Task: estimate the DFT (PBEsol) result for Y3PbC in Pm-3m (biaxial ε∥ = -1.6%, (110) plane).
Answer: volume per atom 22.4 A^3/atom

Q: What does r2SCAN meta-GGA give for Pd6CuIn2 in C2/m?
A: The volume per atom is 15.7 A^3/atom.

Task: estimate the DFT (PBEsol) result for MgRh4Ga3 in Cmmm.
Answer: volume per atom 13.6 A^3/atom

Q: What does SCAN+rVV10 give for Ba2BiBr in R-3m?
A: The volume per atom is 42.2 A^3/atom.

Q: What does HSE06 hybrid DFT give for In8As7Sb in P-4m2 (+2.4% biaxial strain in the (001) plane)?
A: The volume per atom is 29.9 A^3/atom.

Experimentally, unstrained MnAlGe (P4/nmm) has a volume of 15.15 Å³/atom (diffraction).
Task: estimate the DFT (PBEsol) result for Cu2Sb-type MnAlGe in P4/nmm (-0.75% biaxial strain in the (001) plane).
Answer: volume per atom 14.2 A^3/atom

Task: estimate the HSE06+D3 result for F (fluorine) in Fmmm.
Answer: volume per atom 15.9 A^3/atom

In the lab, Y2S3 (P21/m) shows a volume of 23.57 Å³/atom (293 K, diffraction).
Task: estimate the MACE-MPA-0 (machine-learned potential) result for Y2S3 (yttrium sulfide) in Fddd.
Answer: volume per atom 26.5 A^3/atom

Q: What does r2SCAN meta-GGA give for SrAu3Ga in I4mm (remark: doubtful: it relaxed to a cell whose proportions differ from the given one's by over 8%)?
A: The volume per atom is 22.3 A^3/atom.

Q: What does DFT (PBEsol) give for TaV8Mo in C2/m?
A: The volume per atom is 13.7 A^3/atom.

Task: estimate the DFT (PBEsol) result for Na2LiCoH6 in Fm-3m.
Answer: volume per atom 8.5 A^3/atom

When unstrained Cs2UO2Cl4 (C2/m) is measured, the volume is 28.58 Å³/atom (100 K, diffraction).
Task: estimate the DFT (PBEsol) result for Cs2UO2Cl4 (cesium uranyl chloride) in C2/m (biaxial ε∥ = +3%, (010) plane).
Answer: volume per atom 29.7 A^3/atom

Q: What does DFT (PBEsol) give for MgZrPd2 in P4/mmm?
A: The volume per atom is 16.9 A^3/atom.

In experiments on unstrained Rb2CoF6 (Fm-3m), the volume is 16.82 Å³/atom (diffraction).
Task: estimate the DFT (PBEsol) result for Rb2CoF6 in Fm-3m (-1.2% uniaxial strain along [001]) (remark: doubtful).
Answer: volume per atom 16.5 A^3/atom

Task: estimate the EAM (force field) result for Mo3Al in Fm-3m.
Answer: volume per atom 16.3 A^3/atom

Task: estimate the TPSS result for Mg4In3Ga in P4/mmm.
Answer: volume per atom 21.9 A^3/atom

Task: estimate the AM05 result for InLiO2 in P63/mmc.
Answer: volume per atom 13.9 A^3/atom

Measurements on unstrained As2O3 (P21/c) find a volume of 16.34 Å³/atom (298 K, diffraction).
Q: What does r²SCAN+D3(BJ) give for As2O3 (arsenic trioxide) in R3m (under uniaxial strain of -1% in the [1-100] direction)?
A: The volume per atom is 17.9 A^3/atom.

Task: estimate the PET-MAD-S 1.6 (machine-learned potential) result for PbSi4C4Sn in Cm.
Answer: volume per atom 13.9 A^3/atom

Task: estimate the DFT (PBEsol) result for MgMnRu2 in R-3m (+3% biaxial strain in the (0001) plane).
Answer: volume per atom 13.9 A^3/atom

Task: estimate the GAM result for Hg2Mg2STe3 in Pmmm.
Answer: volume per atom 28.3 A^3/atom

Task: estimate the r2SCAN meta-GGA result for Ta3W3Mo2 in Immm.
Answer: volume per atom 16.5 A^3/atom

Task: estimate the DFT (PBEsol) result for ErAuAg in I4mm.
Answer: volume per atom 20.3 A^3/atom

Task: estimate the Stillinger-Weber (force field) result for Cd3Hg2Zn3S8 in P3m1 (under uniaxial strain of -0.5% in the [0001] direction).
Answer: volume per atom 22.8 A^3/atom

Task: estimate the r2SCAN meta-GGA result for Ba2AuCuAs2 in P-6m2 (under 4 GPa).
Answer: volume per atom 24.9 A^3/atom

Task: estimate the MACE-MPA-0 (machine-learned potential) result for Pd3Ga in P63/mmc.
Answer: volume per atom 15.2 A^3/atom

Q: What does DFT (PBEsol) give for V2CS in P63/mmc?
A: The volume per atom is 10.9 A^3/atom.

Task: estimate the vdW-DF2 result for CdHg3BeTe5 in R3m.
Answer: volume per atom 37.2 A^3/atom

Measurements on unstrained LaGa2 (P6/mmm) find a volume of 23.71 Å³/atom (diffraction).
Q: What does DFT (PBEsol) give for LaGa2 in P6/mmm (under uniaxial strain of +2% in the [1-100] direction)?
A: The volume per atom is 23.3 A^3/atom.

Q: What does r2SCAN meta-GGA give for ZrTi3Co2Ni2Ge4 in Pm (under 6 GPa)?
A: The volume per atom is 13.7 A^3/atom.

Q: What does rev-vdW-DF2 give for Ti3S2Te4 in P3m1?
A: The volume per atom is 24.2 A^3/atom.

Q: What does r2SCAN meta-GGA give for La2Y2Ge2O in I4/mmm?
A: The volume per atom is 24.4 A^3/atom.